DFT results

Calculations on AgBi2O3F (P2_1/m, No. 11) with r2SCAN meta-GGA yield a formation energy of -1.29 eV atom⁻¹. Calculations on Ta4CoIr3Ge4 (Pm, No. 6) with r2SCAN meta-GGA yield a formation energy of -0.47 eV atom⁻¹. With DFT (PBEsol), we obtain for Zr4N5 (C2/m, No. 12) a formation energy of -1.75 eV atom⁻¹. With optPBE-vdW, we obtain for YTaN2O (Pnma, No. 62) (remark: doubtful: it includes the strain energy of another functional's geometry) a formation energy of -2.13 eV atom⁻¹. With r2SCAN meta-GGA, we obtain for Li2Ga2Se3S (C2, No. 5) a formation energy of -1.10 eV atom⁻¹. With DFT-LDA, we obtain for TiCo2Se3 (P21/m) (remark: doubtful: it includes the strain energy of another functional's geometry) a formation energy of -0.57 eV atom⁻¹. Calculations on TaW (P-1) with DFT (PBEsol) yield a formation energy of -0.07 eV atom⁻¹. With SevenNet-l3i5 (machine-learned potential), we obtain for Sc2ZrTi3Mn2P4 (Cm, No. 8) a formation energy of -0.97 eV atom⁻¹. With r2SCAN meta-GGA, we obtain for Gd2S3-type yttrium oxide a formation energy of -3.84 eV atom⁻¹. In experiments on Y2O3 (Ia-3), the formation enthalpy is -3.9523 eV/atom. With SevenNet-l3i5 (machine-learned potential), we obtain for ordered ZnSe0.4Te0.6 (Imm2, No. 44) a formation energy of -0.56 eV atom⁻¹. Calculations on Mg4Sc3Ag (P4/mmm, No. 123) with DFT (PBEsol) yield a formation energy of -0.08 eV atom⁻¹. With MS1, we obtain for vacancy-ordered double perovskite rubidium hexachlorozirconate a formation energy of -2.10 eV atom⁻¹. With mBEEF, we obtain for PtSeO3 (P2_1/m, No. 11) (remark: doubtful: it includes the strain energy of another functional's geometry) a formation energy of -0.64 eV atom⁻¹. With r²SCAN+D3(BJ), we obtain for a 2D form of Hf2VSnS8 (P2/m, No. 10) (1 ML) a formation energy of -1.23 eV atom⁻¹. With SevenNet-l3i5 (machine-learned potential), we obtain for AgCu9 (P4/m, No. 83) a formation energy of 0.04 eV atom⁻¹. Calculations on Sn2Si3C4Ge (Imm2, No. 44) with DFT-LDA (remark: doubtful: it includes the strain energy of another functional's geometry) yield a formation energy of 0.38 eV atom⁻¹. With MACE-MPA-0 (machine-learned potential), we obtain for La2NiGaSi2 (Imm2) a formation energy of -0.76 eV atom⁻¹. With WC, we obtain for PtHg (P4/mmm, No. 123) (remark: doubtful: it includes the strain energy of another functional's geometry) a formation energy of -0.26 eV atom⁻¹. Calculations on SrPS4 (P-1, No. 2) with r²SCAN+rVV10 yield a formation energy of -1.14 eV atom⁻¹. With HSE06 hybrid DFT, we obtain for Fe5Ga3 (Cmmm, No. 65) a formation energy of -0.14 eV atom⁻¹. With PET-MAD-S 1.6 (machine-learned potential), we obtain for Ta3As (I-4, No. 82) a formation energy of -0.38 eV atom⁻¹. With PET-OMat-S (machine-learned potential), we obtain for TiTaC (P3m1, No. 156) a formation energy of -0.64 eV atom⁻¹. With DFT (PBEsol), we obtain for Na2CN2 (C2/m) a formation energy of -0.49 eV atom⁻¹. Calculations on Sc8Te7Se5 (Pm) with PET-MAD-S 1.6 (machine-learned potential) yield a formation energy of -1.51 eV atom⁻¹. With DFT (PBEsol), we obtain for La4Cu2O (I4/mmm, No. 139) a formation energy of -0.84 eV atom⁻¹. Calculations on Ag2Te2S (C2/m) with r2SCAN meta-GGA yield a formation energy of -0.02 eV atom⁻¹. Calculations on Pu3Ga (Pm-3m, No. 221) with PET-OMat-S (machine-learned potential) (remark: not the ground state) yield a formation energy of -0.27 eV atom⁻¹. In experiments on it, the formation enthalpy is -158.2 kJ/mol (solution calorimetry). Calculations on Ta2V3Sn (P63/mmc) with vdW-DF-cx yield a formation energy of -0.08 eV atom⁻¹. Calculations on Be2Hg8Se6TeS3 (C2, No. 5) with PET-OMAD-S (machine-learned potential) yield a formation energy of -0.26 eV atom⁻¹. With mBEEF, we obtain for RbCaVI4Cl2 (C2, No. 5) (remark: doubtful: it includes the strain energy of another functional's geometry) a formation energy of -1.64 eV atom⁻¹. Calculations on Ti2NbC (C2/m, No. 12) with OFR2 (remark: doubtful: it includes the strain energy of another functional's geometry) yield a formation energy of -0.51 eV atom⁻¹. Calculations on SrMg2PtIn (I4mm, No. 107) with DFT (PBEsol) yield a formation energy of -0.51 eV atom⁻¹.